Calculated properties

compound	space group	system	method	remark	result	expt.
Mo₃S₆Se₂W	Imm2	shear strain of +1.8% between the [001] and [100] directions	r²SCAN+D3(BJ)	-	harmonic mean of the directional hole effective masses 0.762 m0; strain energy 1.594 meV atom⁻¹; τ 1.532 GPa	-
Cd₃Se₃Sn₂Te₂	R3m	-	DFT (PBEsol)	-	conduction-band effective mass 0.57 m0	-
CaNiO3	Pm-3m	-	HSE06 hybrid DFT	-	spin polarisation of the electronic states near the Fermi level -11.44 %	-
BiCsSSe	R3m	-1.6% isotropic strain within the (0001) plane	PET-OMat-S (machine-learned potential)	-	average volume per atom 32.4 A^3/atom	-
Au₃CrPt₄	I4/mmm	-	TM	-	average volume per atom 15.5 A^3/atom	-
ZrTi2SeS5	Cm	-	rev-vdW-DF2	doubtful: the gap is so narrow that the bands may be crossed or inverted	calculated Eg^dir 0.574 eV	-
C₃OSn₄	Cmmm	-	optPBE-vdW	-	calculated electronic band gap 0.00 eV	-
AuPF6	F-43m	-	r2SCAN meta-GGA	-	heat of formation -2.12 eV atom⁻¹	-
CoCu₃Ni	Cm	-	PET-OMat-S (machine-learned potential)	-	isotropic aggregate VS 2.701 km/s; Debye temperature derived from elastic moduli 400.2 K	-
SSe₂Te₅Zn₈	Pmm2	-	AM05	-	conduction-band effective mass 0.10 m0	-
Cd5Zn2Se2Te5	R3m	-	r2SCAN meta-GGA	-	conduction-band effective mass 0.11 m0	-
GeO₆PbTi₂	Fm-3m	under 8 GPa pressure	optB86b-vdW	doubtful	conduction-band effective mass 0.63 m0	-
In3Al2P5	R3m	-2% biaxial strain in the (11-20) plane	r2SCAN meta-GGA	-	conduction-band effective mass 0.39 m0	-
PrRbSe₂	R-3m	under 1.5 GPa pressure	r2SCAN meta-GGA	-	spin polarisation of the electronic states near the Fermi level 100 %	-
Ag₂AuS₂	C2/m	-	DFT (PBEsol)	-	unit cell dimension a 12.50 angstrom; b-axis length 4.840 angstrom; unit-cell parameter c 7.297 angstrom; ρ_calc 7.694 g cm⁻³; average nearest-neighbour interatomic distance 2.376 angstrom; ∠(a, c) of the conventional cell 111.1 °	-
AsGa	P6₃/mmc	-	GFN1-xTB (tight binding)	-	average volume per atom 19.8 A^3/atom	AsGa (F-43m): volume = 22.59 Å³/atom (diffraction)
μ-Fe₇Mo₆	-	-	HSE12	-	electronic DOS in a window of about ±0.4 eV centered on the Fermi energy 0.463 states/eV per atom; spin polarisation of the electronic states near the Fermi level 5.38 %; highest spin magnetic moment among all atomic sites 3.143 μB	-
O₆Pb₂ScTa	P4/mmm	-	r2SCAN meta-GGA	doubtful	harmonic mean of the directional hole effective masses 0.520 m0	-
COSe	R3m	-	vdW-DF3-opt1	-	G_VRH 4.96 GPa; Young's modulus E in the Hill approximation 12.44 GPa; single-crystal elastic constant C11 12.82 GPa; single-crystal elastic constant C12 5.28 GPa; single-crystal elastic constant C13 1.56 GPa	-
F₆NaRhSr	P312	+2.4% isotropic strain within the (0001) plane	DD-RSH-CAM	doubtful: the step to a band edge, which was taken from another method's bands, may not hold here	calculated electronic band gap 9.35 eV	-
1T-NbS₂	-	-	r²SCAN+rVV10+SOC	-	average volume per atom 19.5 A^3/atom	-
FeNi₃Pt₃	R3m	-	EAM (force field)	-	K0 184 GPa	-
GeInMg₂Sr	I4mm	-	r2SCAN meta-GGA	-	electronic DOS in a window of about ±0.2 eV centered on the Fermi energy 0.242 states/eV per atom	-
Sc2CuGa3	P3m1	-	DFT (PBEsol)	-	heat of formation -0.61 eV atom⁻¹	-